- rhombohedral SrLi4CTe(11-20) surface in R3m, slab thickness = 4.3 Å: LDA (remark: doubtful: the cells may differ in a second way, such as a distortion that only some of them made, so their differences needn't come from the stated change) electron affinity χ 2.2 eV
- orthorhombic ZnTiO2Cl2 in Pmm2, freestanding sheet, 3 monolayers: LDA+U (remark: doubtful) electron affinity χ 5.0 eV
- tetragonal potassium tantalum niobium oxide K2TaNbO6 in P4/mmm, substitutional Cl impurity at the O site (Cl_O) (next to 2 Ta), 1 out of 18: PBEsol (remark: doubtful) net magnetic moment of the simulation cell (spin only) 0.115 μ_B, largest local magnetic moment (spin contribution) 0.031 μ_B
- monoclinic tin copper oxide SnCuO2 in Pm, neutral Cu-site vacancy (V_Cu) (site 2 of 3), 24 atoms per supercell: PBE (remark: doubtful: the average over energy may be far from the value at the Fermi level itself, and can even change the other way) density of states within about 0.4 eV of the Fermi energy 0.404 states/eV per atom
- Ta2O5 in Cmmm, (010) surface, 13.0 Å film: HSE03 calculated lowest direct band-gap energy E_dir 3.156 eV [experiment: bulk Ta2O5 (Amm2): band gap 4.0 eV (powder, diffuse reflectance)]
- orthorhombic lithium palladium oxide Li2PdO2(010) surface in Immm, slab thickness = 5.7 Å: PBE valence band maximum below the vacuum level 4.2 eV
- orthorhombic barium indium oxide Ba2In2O5 in Ima2, neutral O-site vacancy (V_O) (site 1 of 3), 36 atoms per supercell: r2SCAN+D4 calculated max. energy gap near EF 1.903 eV, calculated highest occupied to lowest unoccupied eigenvalue gap 1.903 eV [experiment: Ba2In2O5 (Ima2): optical gap 2.94 eV (at an unstated temperature, by diffuse reflectance spectroscopy, on a polycrystal)]
- BiSb3SeTe5, freestanding sheet: PBEsol cell length a 4.221 Å, lattice constant b 7.312 Å, thickness t measured between outermost atomic centres 7.365 Å
- monoclinic scandium tantalum lead germanide ScTaPb2Ge2 in C2: LDA density of states within about 0.4 eV of the Fermi energy 0.487 states/eV per atom
- Ti2NO in R-3m: PBEsol density of states within about 0.4 eV of the Fermi energy 0.406 states/eV per atom
- trigonal aluminum gallium nitride AlGa3N4 in P3m1, neutral N-site vacancy (V_N) (site 3 of 4), 32 atoms per supercell: r2SCAN (remark: doubtful) net magnetic moment of the simulation cell (spin only) 0.188 μ_B, largest local magnetic moment (spin contribution) 0.009 μ_B
- monoclinic cobalt indium antimonide Co2InSb(100) surface in C2/m, slab thickness = 6.0 Å: PBE work function φ 3.9 eV